First-principles data

Crystal, Space group, Case, Theory, Remark, Result, expt.
TiRhAl2, P-6m2, -, WC, -, density of states within about 0.2 eV of the Fermi level 0.813 states/eV per atom; mean Fermi velocity 3.347 10⁵ m/s, -
PdTi, P4/mmm, lattice parameters set to PdCd values, DFT-PBEsol, -, mean distance to the nearest neighbour 2.807 Å; mean distance from the Ti site to its 12 nearest neighbours 2.872 Å, -
Hf2TaNbC4, P4/mmm, -, MACE-MPA-0 (machine-learned potential), -, elastic constant C44 188.7 GPa; Poisson's ratio (Hill average) 0.223; longitudinal speed of sound in a polycrystal 7.099 km/s; transverse speed of sound in a polycrystal 4.239 km/s; elastic Debye temperature 611.9 K, -
alpha-germanium telluride, R3m, P = 1 GPa, SCAN, -, calculated band gap 0.35 eV, GeTe (R3m) at ambient pressure: optical gap 0.5 eV
calcite CaCO3, R-3c, -, DFT-PBE, doubtful: it includes the strain energy of another functional's geometry, formation energy -2.29 eV/atom, formation enthalpy -1206.9 kJ/mol (calcite)
ScInN2, P4/mmm, -, DFT (LDA), -, elastic constant C33 335.5 GPa; elastic constant C44 133.1 GPa; Poisson's ratio (Hill average) 0.247; longitudinal speed of sound in a polycrystal 7.518 km/s; transverse speed of sound in a polycrystal 4.359 km/s; elastic Debye temperature 634.6 K, -
Zn2SSe, P3m1, biaxially strained by -0.5% in the (0001) plane, DFT-PBEsol, -, volume 20.6 Å³/atom, -
Sc2Ge, P63/mmc, -, DFT-PBEsol, -, formation energy -0.68 eV/atom, -
berndtite (tin disulfide), P-3m1, biaxially strained by -0.5% in the (0001) plane, PBEsol on HSE06 bands + spin-orbit coupling, -, "electron mobility at 300 K (mean over directions) 72.70 cm²/(V s); electron mobility at 300 K (in the strained plane, on average) 78.21 cm²/(V s); electron mobility at 300 K (normal to the strained plane) 61.69 cm²/(V s); hole mobility at 300 K (mean over directions) 13.78 cm²/(V s); hole mobility at 300 K (in the strained plane, on average) 5.889 cm²/(V s); hole mobility at 300 K (normal to the strained plane) 29.57 cm²/(V s)", "SnS2 (P-3m1): electron mobility 46 cm²/(V s) (single crystal, 298 K, n-type, vapor transport, annealed 500 C in sulfur)"
beta-Sn, I41/amd, at 2 GPa, DFT-PBE, -, volume 27.3 Å³/atom, "Sn (I41/amd) at ambient pressure: volume 27.06 Å³/atom (298 K, diffraction)"
WRuRhAl, P4mm, -, PET-OMat-S (machine-learned potential), -, formation energy -0.48 eV/atom, -
L12 LuPd3, -, -, DFT-PBEsol, -, volume 16.2 Å³/atom, volume 16.43 Å³/atom (diffraction)